{"formula": "α-quartz SiO2", "sg": "P3221", "case": "Sc on Si's site, charge +1, spin 1, about C1 symmetry, nucleus: O with 2 Si at 1.62 Å, 5.2 Å from the atom with the most spin", "xc": "DD-PBE0 on HSE06 geometries", "remark": "a lower, rearranged state exists", "¹⁷O isotropic hyperfine coupling constant [MHz]": -3.48, "¹⁷O dipolar hyperfine coupling T (A∥ = a_iso + 2T) [MHz]": -7.57, "¹⁷O NQCC [MHz]": -5.13, "spin-up minus spin-down electron count in the atom's Voronoi cell [electrons]": 0.077}
{"formula": "θ-Al2O3", "case": "aluminum–oxygen divacancy (V_{Al}–V_{O}), charge -2, spin 1/2, on the Al site with 4 O at a mean 1.77 Å and the O site with 3 Al at a mean 1.83 Å, about Cs symmetry, nucleus: O with 3 Al at 1.75 to 1.85 Å, 1.85 Å from the atom with the most spin, mean of 2 alike", "xc": "r2SCAN on HSE06 geometries", "¹⁷O NQCC [MHz]": 3.93, "spin-up minus spin-down electron count in the atom's Voronoi cell [electrons]": 0.033}
{"formula": "ε-TiH2", "sg": "No. 139", "expt.": "formation enthalpy -144 kJ/mol (the most negative of five values that differ by 15%)", "xc": "optB88-vdW//rev-vdW-DF2", "remark": "not checked against measurements", "ΔEf [eV atom⁻¹]": -0.53}
{"formula": "Ir", "sg": "Fm-3m", "case": "cleavage through a sheet of interstitial H in the (111) plane, 3.91 H per nm² or 1 per 4 primitive cells of the plane, neutral cell, cut between atomic planes 2.22 Å apart, with H on the relaxed surface after cleaving", "xc": "r²SCAN", "E_vac − EF (of the face with H) [eV]": 5.47}
{"formula": "the aqueous cleavage of the B-O bond of B(OH)2-OB(OH)2 (a cluster model of B2O3) by water (helped by H3PO4)", "case": "3 further explicit waters, etchant at 1 mol/L, associative path", "xc": "LC-ωPBE-D3(BJ)/SMD//B3LYP-D4", "remark": "this method missed its lab check", "ΔG(separated reactants → reactant complex) at 25 °C [kJ/mol]": 19.3, "Gibbs free energy change at 25 °C from the separated reactants to transition state 1 (B-O bond-forming step) [kJ/mol]": 45.6, "Gibbs free energy change for forming the intermediate adduct from the separated reactants at 25 °C [kJ/mol]": 31.5, "free energy at 25 °C of the transition state TS2 for B–O cleavage with 2-fold H transfer relative to the reactants at infinite separation [kJ/mol]": 36.9, "G_rel of the product complex (25 °C, reference: infinitely separated reactants) [kJ/mol]": 11.1}
{"formula": "third transition state in the aqueous cleavage of the Si-N bond of SiH-NH at a corner of the cage Si4(NH)6, whose other corners bear H (a cluster model of silicon nitride) by F⁻", "case": "3 further explicit waters, etchant at 1 mol/L, associative path; at this point: Si-N breaks", "xc": "B3LYP-D4/C-PCM", "length of the Si–N bond to the leaving group [Å]": 2.504, "magnitude of the unstable-mode frequency [cm-1]": 106}
{"formula": "second intermediate in the aqueous cleavage of the Si-N bond of Si(OH)2F-NHSiH3 (a cluster model of silicon nitride) by water", "case": "3 further explicit waters, in pure water, associative path; at this point: adduct", "xc": "B3LYP-D4/C-PCM", "length of the Si–N bond to the leaving group [Å]": 1.732}
{"formula": "aqueous half-reaction [Ce(OH)(H2O)7]³⁺ + e⁻ ⇌ [Ce(OH)(H2O)7]²⁺", "xc": "LC-ωPBE-D3(BJ)/SMD//B3LYP-D4 with no outer waters and a literature proton hydration energy", "remark": "the same calculation in ωB97M-V/SMD missed its lab check; the method's mean absolute error on like measurements is 0.44 V", "E°_red (vs. SHE) [V]": 2.05}
{"formula": "stack of HfO2 on Ga-terminated GaAs(001)", "case": "interface 2, the lower cation-terminated (001) face of GaAs against HfO2", "xc": "HSE", "remark": "one small model of the interface; this method missed its lab check", "energy by which the VBM of amorphous HfO2 lies below the VBM of GaAs [eV]": 2.20, "conduction band offset, EC(a-HfO2) − EC(GaAs) [eV]": 2.11}
{"formula": "process HF + SiH2(OH)(SbH2) → SiH2F(OH) + SbH3 in the aqueous phase", "case": "undissociated molecules at 1 mol/L in pure water, no explicit solvent", "xc": "PBE0-D3(BJ)/SMD//B3LYP-D4", "remark": "checked against only a few measurements; the continuum hydrates HF too weakly", "G(products) − G(reactants) at 25 °C [kJ/mol]": -100.8}
{"formula": "N2O adsorbate on an unpassivated Si0.5Ge0.5(100) substrate, p(2×2) buckled-dimer reconstruction", "case": "coverage 0.82 per nm², intact", "xc": "r2SCAN+rVV10", "remark": "this method missed its lab check; one random arrangement of the alloy; at best metastable, as a reacted form is lower in r2SCAN+rVV10", "E_slab+ads − E_slab − E_ads,free [eV]": -0.32}
{"formula": "NbCp(CO)4 adsorbed on Si-terminated NbSi2(10-12)", "xc": "r2SCAN+rVV10//rev-vdW-DF2", "remark": "the same calculation in rev-vdW-DF2 missed its lab check on binding energies; some starts fell apart, so it may be short-lived", "harmonic-oscillator adsorption free energy at 10 Pa, 200 °C [eV]": -0.21, "harmonic-oscillator adsorption free energy at 10 Pa, 300 °C [eV]": 0.10, "harmonic-oscillator adsorption free energy at 10 Pa, 400 °C [eV]": 0.42}
{"formula": "cleavage of the Si–N bond by aqueous OH⁻ in the Si(CH2SiH3)(OH)2-NHSiH3 cluster model of SiCN", "case": "3 further explicit waters, etchant at 1 mol/L, an alternative to the lowest path found, associative path", "xc": "LC-ωPBE-D3(BJ)/SMD//B3LYP-D4", "remark": "this method missed its lab check; ωB97M-V's Si-N barriers are far below those from measured etch rates", "Gibbs free energy barrier at 25 °C (largest rise from the reactants or any preceding minimum) [kJ/mol]": 76.0}
{"formula": "SiMe3Cl adsorbed on GaN(0001), with OH on three in four of the top Ga atoms and H2O on the rest", "case": "coverage 0.95 per nm², intact", "xc": "r2SCAN+rVV10", "remark": "the slab has an unscreened polarization field; the surface is metastable, as it has a lower form; at best metastable, as a reacted form is lower in r2SCAN+rVV10", "net charge of the adsorbed species by Bader partitioning [e]": 0.02, "vacuum energy level shift on adsorption [eV]": -0.41}
{"formula": "missing oxygen atom in amorphous In-Ga-Zn oxide with In, Ga and Zn in the atomic ratio 1:1:2", "case": "mean over samples, Fermi level at the conduction band minimum, against ½O2", "xc": "r²SCAN", "remark": "a learned potential made the glass; not checked against measurements", "formation energy E^f[X^q] of the lowest-energy site, q = +2 [eV]": 2.17, "formation energy E^f[X^q] of the lowest-energy site, q = 0 [eV]": 2.65}
{"formula": "lanthanum- and aluminum-doped Pca2_1 Hf0.5Zr0.5O2 with the two dopants on 6.25% and 6.25% of the cation sites respectively and 3.12% of the O sites vacant for charge compensation", "case": "stress-free, one quasi-random Hf14Zr14La2Al2O62 cell", "xc": "LDA", "remark": "not checked against measurements; the polar phase is strongly distorted", "polycrystalline bulk modulus in the Hill approximation [GPa]": 204, "Hill average of the shear modulus, μH [GPa]": 66}
{"formula": "CH3C(C)CH2* on Ni(111)", "xc": "rev-vdW-DF2", "remark": "this method missed its lab check", "formation energy (reference species: CH4(g), H2(g)) [eV]": 3.47}
{"formula": "loss of one H atom from adsorbed Ni(CH2CHCH2) to the surface, forming Ni(CH2CHCH)* and H*, on Si-terminated NiSi2(111)", "xc": "harmonic transition-state theory on optB88-vdW//rev-vdW-DF2", "remark": "the same calculation in rev-vdW-DF2 missed its lab check on barriers; the barrier may be too low, as DFT didn't follow the whole path", "base-10 logarithm of the forward reaction rate constant in s⁻¹ at 200 °C": -5.8, "base-10 logarithm of the forward reaction rate constant in s⁻¹ at 300 °C": -2.5, "base-10 logarithm of the forward reaction rate constant in s⁻¹ at 400 °C": -0.2, "300 °C reverse rate constant per site at unit coverages, log10(k/s⁻¹)": 4.6}
{"formula": "Si(nPr)Cl3 adsorbed on bare Cu(111)", "case": "coverage 1.14 per nm², intact", "xc": "rev-vdW-DF2", "remark": "the same calculation in r2SCAN+rVV10 missed its lab check; at best metastable, as a reacted form is lower in r2SCAN+rVV10", "E_slab+ads − E_slab − E_ads,free [eV]": -0.59}
{"formula": "Ti(CH3)2* dissociation to Ti(CH3)* and CH3* on the silicon-terminated (021) surface of C49-phase TiSi2 (a < c < b setting)", "xc": "harmonic transition-state theory on optB88-vdW//rev-vdW-DF2", "remark": "the same calculation in rev-vdW-DF2 missed its lab check on barriers; a bond is so stretched that an adsorbate may be little more than its pieces; the path may not begin at the reactant's pose; DFT didn't follow the whole path", "base-10 logarithm of the forward reaction rate constant in s⁻¹ at 200 °C": 11.7, "base-10 logarithm of the forward reaction rate constant in s⁻¹ at 300 °C": 12.0, "base-10 logarithm of the forward reaction rate constant in s⁻¹ at 400 °C": 12.1}
{"formula": "monoclinic HfO2", "sg": "No. 14", "case": "Pd atom occupying a Hf lattice site (Pd_{Hf}), net spin 1 μB at charge -1 and 0 μB at charge -2, in a metastable form at charge -1", "xc": "HSE", "remark": "such energies were too low in their lab check", "vertical emission energy for radiative capture of an electron by the defect in charge state -1 [eV]": 2.05, "vertical electron photoionization energy of the defect in charge state -2 [eV]": 4.74}
{"formula": "silyl-transfer reaction In(CH3)3 + SiHCl3 → In(SiCl3)(CH3)2 + CH4 in the gas phase", "xc": "transition-state theory with Eckart tunneling on r2SCAN-D4//ωB97X-D3(BJ)", "remark": "not checked against measurements", "log₁₀ of the rate coefficient in cm³ molecule⁻¹ s⁻¹ at 100 °C in the high-pressure limit": -29.2, "log₁₀ of the rate coefficient in cm³ molecule⁻¹ s⁻¹ at 200 °C in the high-pressure limit": -26.3, "log₁₀ of the rate coefficient in cm³ molecule⁻¹ s⁻¹ at 300 °C in the high-pressure limit": -24.3, "log₁₀ of the rate coefficient in cm³ molecule⁻¹ s⁻¹ at 400 °C in the high-pressure limit": -22.9}
{"formula": "hydrogen interstitial (H_i) in amorphous Ga-Zn oxide with Ga:Zn = 5:1", "case": "174-atom sample no. 5", "xc": "DD-PBE0", "remark": "a learned potential made the glass; the activation energy is too high, to judge by measurements", "long-range diffusion barrier relative to the most stable site, q = +1 [eV]": 1.20}
{"formula": "β-Si3N4(0001) with 6.0 NH2 and 6.0 NH per nm²", "case": "reaction N-H* + MoF6 → N-MoF5* + HF (first ligand exchange), 1.50 nm² cell", "xc": "r2SCAN+rVV10", "d(Mo–N) at the TS (bond formed) [Å]": 1.98, "d(N–H) at the TS (bond cleaved) [Å]": 1.34, "d(Mo–F) at the TS (bond cleaved) [Å]": 2.42, "lower bound on ν_imag at the transition state [cm-1]": 495}
{"formula": "CH3NH2* dissociation into CH3* and NH2* on the Ni/Si-terminated NiSi(111) surface", "xc": "harmonic transition-state theory on RPBE//rev-vdW-DF2", "base-10 logarithm of the forward reaction rate constant in s⁻¹ at 200 °C": -0.8, "base-10 logarithm of the forward reaction rate constant in s⁻¹ at 300 °C": 2.0, "base-10 logarithm of the forward reaction rate constant in s⁻¹ at 400 °C": 4.0, "300 °C reverse rate constant per site at unit coverages, log10(k/s⁻¹)": -10.2, "log10 of the reactive sticking probability at 300 °C": -8.0}
{"formula": "Li2PdGa", "sg": "F-43m", "xc": "r2SCAN+SOC", "remark": "not checked against measurements", "(ħω_p)² [eV²]": 57.3}
{"formula": "the reaction CNH* → CN* + H* on Mo/N-terminated β-Mo2N(001)", "xc": "rev-vdW-DF2", "remark": "not checked against measurements; the program warned about an electronic state", "reaction energy with each species adsorbed separately [eV]": -0.26}
{"formula": "one Li atom on a free-standing h-BN monolayer with a four-atom vacancy (one B atom plus its three nearest neighbors removed)", "xc": "RPBE on r2SCAN+rVV10 geometries", "remark": "the same calculation in r2SCAN+rVV10 missed its lab check", "binding energy at the most stable site, relative to the free atom (positive = bound) [eV]": 1.06, "energy relative to an adatom on the pristine sheet at its deepest site [eV]": -1.13}
{"formula": "nitrogen replacing one host atom in the outermost plane of the aluminum (111) surface", "case": "N relaxes off the site", "xc": "rev-vdW-DF2", "remark": "this method missed its lab check on pure metals; in this small cell a structure with slid planes lies lower", "substitutional impurity formation energy (μ_N set by gaseous NH3 minus 3/2 H2, μ_Al by bulk solid Al) [eV]": 0.76, "segregation energy relative to the equivalent site 4.7 Å below the surface (negative if this site is favored) [eV]": -0.04}
{"formula": "interstitial hydrogen near the interface between amorphous SiO2 and amorphous InGaZnO4 in model 2", "case": "0.4 Å into the amorphous SiO2 from interface 2, bonded to 1 O at charge +1, bonded to 1 Zn at charge -1", "xc": "HSE", "remark": "one site in one model; the H stays a proton, with its electrons on the stack's own atoms; its depth differs with its charge; this method missed its lab check", "U_eff (q = 0) [eV]": -2.48}
{"formula": "layered hexagonal AlN doped with 16.7 cat% In, held flat", "case": "clamped to the wurtzite phase's (0001) plane at -3% biaxial strain, one quasi-random Al40In8N48 cell", "xc": "r2SCAN+rVV10", "V per cation [Å3]": 22.34, "c/a axial ratio": 1.771, "half the trace of the in-plane stress tensor (tensile positive) [GPa]": -27.0}
{"formula": "amorphous InGaZnO4 of low density (4.75 g/cm³)", "case": "In atom (neighbours O at 2.09, 2.16, 2.18, 2.35 and 2.39 Å; nearest metal In at 3.15 Å; 2.32 Å from the defect) at an O vacancy (charge +1; the missing O was bonded to 3 In and 1 Ga; nearest metals In at 2.3 Å, Ga at 2.3 Å, In at 2.4 Å, In at 2.5 Å and In at 3.6 Å)", "xc": "r²SCAN", "remark": "not checked against measurements; a learned potential made the glass; this method's Ga and In couplings were 30 to 70% too small in two measured radicals; the isotropic part lacks core polarization; this form is never the stable one in HSE06", "¹¹⁵In Fermi contact hyperfine coupling [MHz]": 1007, "principal ¹¹⁵In hyperfine coupling constant of least magnitude [MHz]": 961, "A_mid(¹¹⁵In) (hyperfine principal value of intermediate magnitude) [MHz]": 963, "strongest principal hyperfine coupling to the indium-115 nucleus [MHz]": 1099}